{"compound": "3R-GaSe", "method": "HSE06+D3", "computed lowest direct bandgap [eV]": 1.81, "computed electronic band gap Eg with SOC included [eV]": 1.71, "mass per unit volume [g/cm^3]": 5.21, "energy above the lowest-energy combination of other phases [meV per atom]": -85, "measured": "band gap 2.0 eV; GaSe (hexagonal): density 5.03 g/cm³ (300 K)"}
{"compound": "alpha-Si₃N₄", "method": "HSE06 hybrid DFT", "computed lowest direct bandgap [eV]": 6.20, "measured": "optical gap 5.6 eV (powder, diffuse reflectance edge)"}
{"compound": "half-Heusler ScPtSb", "space_group": "F-43m", "method": "HSE06 hybrid DFT", "computed lowest direct bandgap [eV]": 1.40}
{"compound": "CsZnScS3", "space_group": "Cmcm", "method": "HSE06 hybrid DFT", "computed lowest direct bandgap [eV]": 3.27, "computed electronic band gap Eg with SOC included [eV]": 3.20}